AgNi in R3̄m, #166; DFT (r2SCAN); average electron speed at the Fermi level 3.317 10⁵ m/s
AlPN2 in P3m1, on the lattice of AlBN2; PBE+D3(BJ); mean distance to the closest neighbouring atom 1.750 Å; avg. 1NN shell distance (P site) 1.730 Å
IrRuO₄ in P4̄2₁m, #113, +1.5% biaxial strain in the (110) plane; DFT (r2SCAN); lattice strain Δd/d0 of the (110) planes -0.738 %
SnGeSb₄S₈ in Cm, #8; SevenNet-0 (machine-learned potential); atomic volume 27.4 Å3/atom
SnHf₃O₈ in I2₁2₁2₁, #24; MACE-MPA-0 (machine-learned potential); atomic volume 14.2 Å3/atom
CoWGe₂Si₂ in P4/mmm, #123; DFT (PBEsol); min. optical phonon freq. at Γ (imag. as negative) 95.10 1/cm
D019 Fe3Sn in P63/mmc, -0.5% biaxial strain in the (0001) plane; PET-OMat-S (machine-learned potential); atomic volume 13.8 Å3/atom; vs expt.: unstrained Fe3Sn (P63/mmc): volume 13.98 Å³/atom (diffraction)
FeBi₂AlO₆ in R3, #146, at 20 GPa; DFT (PBEsol); a 5.251 Å; c 12.42 Å; D_calc 10.03 g/cm^3; mean distance to the closest neighbouring atom 1.947 Å; average Al-site bond length (6 nearest neighbors) 1.849 Å
TiAl in P4/nmm, -1% uniaxial strain along [100]; rSCAN; density of states within about 0.2 eV of the Fermi energy 0.889 states/eV per atom; average electron speed at the Fermi level 2.676 10⁵ m/s; strain energy 0.777 meV per atom; longitudinal stress in uniaxial tension (+) or compression (−) -1.672 GPa
TaNbS5 in I4mm; DFT (PBE); formation energy per atom -0.52 eV atom⁻¹
Ti₂AgNaRb₂O₆ in C2, #5, +6.75% shear strain between [001] and [010]; DFT (PBEsol) (remark: doubtful); orientationally averaged effective hole mass (harmonic average) 3.827 mₑ
Hf₂Si₂PI in P4mm, #99, +2% uniaxial strain along [001]; DFT (r2SCAN) (remark: doubtful); density of states within about 0.2 eV of the Fermi energy 0.181 states/eV per atom
Sn₃TaSe₈ in P2/m, #10; PBE+D3(BJ); atomic volume 25.0 Å3/atom
Ni₂Nd₂Mg in P4/mbm, #127; DFT (PBE); a 7.487 Å; c 3.884 Å; vs expt.: a = 7.525 Å (X-ray diffraction)
CdSe, isolated sheet; DFT (LDA); formation energy per atom -0.31 eV atom⁻¹
3C-SiC, +3% uniaxial strain along [110], other dimensions held; GW (G0W0 from PBE); calculated lowest direct bandgap 5.262 eV; vs expt.: unstrained SiC (3C, F-43m): smallest direct gap 6.0 eV (298 K)
TlCsBrF₂ in Imm2, #44; PET-MAD-S 1.6 (machine-learned potential); atomic volume 27.8 Å3/atom
CdPbS₂ in Cm, #8, -2.25% uniaxial strain along [001], other dimensions held; DFT (PBE); strain energy 3.599 meV per atom; longitudinal stress in uniaxial tension (+) or compression (−) -2.135 GPa
cuprite (Cu₂O), +3% uniaxial strain along [111]; HSE06+D3(BJ); calculated VBM–CBM gap 2.04 eV; vs expt.: unstrained Cu2O (Pn-3m): band gap 2.17 eV (0 K, direct)
SnGeSb₄Te₈ in P1, #1; HSE06@PBE (remark: doubtful: the step to a band edge, which was taken from another method's bands, may not hold here); calculated lowest direct bandgap 0.395 eV
Ti₂PbSrO₆ in P4mm, #99, P4mm order with 67% unlike pairs; DFT (PBE) (remark: doubtful: it includes the strain energy of another functional's geometry); energy relative to the ordered I4mm structure 0.737 meV per atom
Fe3Si in Fm-3m; PET-OMat-S (machine-learned potential) (remark: without LO-TO splitting); highest phonon wavenumber at q = 0 (without LO–TO splitting) 337 1/cm
SnSi₇C₈ in R3m, #160, +6.75% shear strain between [11-20] and [1-100]; GFN1-xTB (tight binding); calculated VBM–CBM gap 1.47 eV
willemite-II Si3N4 in I-43d, +3% biaxial strain in the (001) plane; r2SCAN+rVV10; strain energy 21.48 meV per atom; average in-plane stress (σxx + σyy)/2 (tensile > 0) 12.08 GPa